DFT results

At the OFR2 level, RbNaMgCl4 in I4mm shows an atomic volume of 25.9 Å3/atom.

According to r2SCAN, cubic Sn$_6$SiO$_8$ in F$\bar{4}$3m has an atomic volume of 18.5 Å3/atom. Experimentally, Sn6SiO8 (P63mc) has a volume of 18.77 Å³/atom (diffraction).

At the PBEsol level, orthorhombic Ga$_4$AlN$_4$As in Imm2 shows an atomic volume of 13.0 Å3/atom.

According to r2SCAN, ScTe2 in C2/m has an atomic volume of 27.5 Å3/atom.

At the r2SCAN+SOC level, cubic Cu$_7$Ga in Fm$\bar{3}$m shows an atomic volume of 11.8 Å3/atom.

At the r2SCAN level, V2Co3 in I4/mmm (at 8 GPa) shows an atomic volume of 11.1 Å3/atom.

According to r2SCAN+D3(BJ), Sb4Se3 in R-3m has an atomic volume of 28.4 Å3/atom.

At the SevenNet-0 (machine-learned potential) level, orthorhombic HfSc$_3$Ir$_2$ in Fmm2 shows an atomic volume of 20.1 Å3/atom.

At the HSE06 level, orthorhombic Mo$_2$PtPd$_3$ in Pmm2 shows an atomic volume of 14.7 Å3/atom.

According to LDA, TiS2 in R3m has an atomic volume of 17.5 Å3/atom. As measured, TiS2 (C2/m) has a volume of 39.12 Å³/atom (diffraction).

At the r2SCAN level, cubic Au$_7$Ge in Fm$\bar{3}$m shows an atomic volume of 17.6 Å3/atom.

At the r2SCAN level, tetragonal Mg$_2$YPd$_2$ in I4/mmm shows an atomic volume of 20.1 Å3/atom.

At the AM05 level, cubic TaCr$_2$Mn in F$\bar{4}$3m shows an atomic volume of 12.4 Å3/atom.

At the LDA level, tetragonal zircon bismuth vanadium tetraoxide shows an atomic volume of 14.0 Å3/atom. When BiVO4 (I41/amd) is measured, the volume is 14.63 Å³/atom (diffraction).

According to SevenNet-l3i5 (machine-learned potential), tetragonal PdAuIn$_2$ in P4/mmm (at 15 GPa) (remark: doubtful: it relaxed to a cell whose proportions differ from the given one's by over 8%) has an atomic volume of 17.4 Å3/atom.

At the r2SCAN+D3(BJ) level, NaAuCdSiS2Se2 in P1 shows an atomic volume of 23.7 Å3/atom.

At the r2SCAN level, LuTaN2 in P63/mmc shows an atomic volume of 11.5 Å3/atom.

According to r2SCAN, rhombohedral Mg$_2$CdSn$_2$Te$_5$ in R3m has an atomic volume of 38.1 Å3/atom.

According to HSE06, fluorite-type PtSn2 in Fm-3m has an atomic volume of 22.5 Å3/atom. In the lab, it shows a volume of 22.19 Å³/atom (diffraction).

According to N12, tetragonal LiCd$_2$AlSe$_4$ in I$\bar{4}$2m has an atomic volume of 25.6 Å3/atom.

According to PBEsol, tetragonal SrPdAuSi$_2$ in I$\bar{4}$m2 has an atomic volume of 18.7 Å3/atom.

According to PET-OMAD-S (machine-learned potential), Cd2Zn3O5 in R3m has an atomic volume of 13.4 Å3/atom.

According to HSE06, hcp cobalt metal (+2% uniaxial strain along [1-100]) (remark: doubtful: it relaxed to a cell whose proportions differ from the given one's by over 8%) has an atomic volume of 12.2 Å3/atom. As measured, unstrained Co (P63/mmc) has a volume of 11.08 Å³/atom (diffraction).

According to r2SCAN+D3(BJ), monoclinic TiZrSnS$_6$ in Cm (+0.8% biaxial strain in the (001) plane) has an atomic volume of 22.1 Å3/atom.

According to PBEsol, tetragonal TiRhAg$_2$Al$_8$ in P422 has an atomic volume of 16.9 Å3/atom.

According to MS-B86bl, orthorhombic lead tungsten oxide in Cmcm has an atomic volume of 14.5 Å3/atom. In the lab, PbWO4 (I41/a) shows a volume of 14.81 Å³/atom (290 K, diffraction).

According to MACE-MPA-0 (machine-learned potential), cubic ordered Zr$_{0.75}$Ti$_{0.25}$O$_2$ in P$\bar{4}$3m has an atomic volume of 11.3 Å3/atom.

At the r2SCAN+rVV10 level, trigonal Ga$_9$NAs$_8$ in P31m (+2.4% biaxial strain in the (10-10) plane) shows an atomic volume of 21.7 Å3/atom.

At the PBEsol level, orthorhombic Ti$_3$Sn in Cmcm shows an atomic volume of 17.3 Å3/atom.

At the SCAN+rVV10 level, rhombohedral Ba$_2$RhPd in R3m (+2.25% uniaxial strain along [1-100]) shows an atomic volume of 37.0 Å3/atom.

At the r2SCAN+D3(BJ) level, rhombohedral ordered VSe$_{0.25}$S$_{1.75}$ in R3m shows an atomic volume of 18.2 Å3/atom.

According to PBEsol, rhombohedral ordered Mg$_{0.5}$Cd$_{0.5}$O in R$\bar{3}$m has an atomic volume of 11.1 Å3/atom.